Simulation summary

| Crystal | Symmetry | System | Theory | V/N [Å3/atom] | experiment |
|---|---|---|---|---|---|
| Al1 In1 N2 | R3m | biaxial ε∥ = +1%, (0001) plane | PET-MAD-S 1.6 (machine-learned potential) | 13.1 | - |
| Al1 As3 B1 Ga1 | P3m1 | - | GGA-PBEsol | 19.7 | - |
| cubic boron monoarsenide | - | biaxial ε∥ = +1.5%, (001) plane | GGA-PBE | 14.3 | unstrained BAs (F-43m): volume 13.63 Å³/atom (diffraction) |
| fcc platinum | - | - | PET-OMAD-S (machine-learned potential) | 15.0 | volume 15.09 Å³/atom (diffraction) |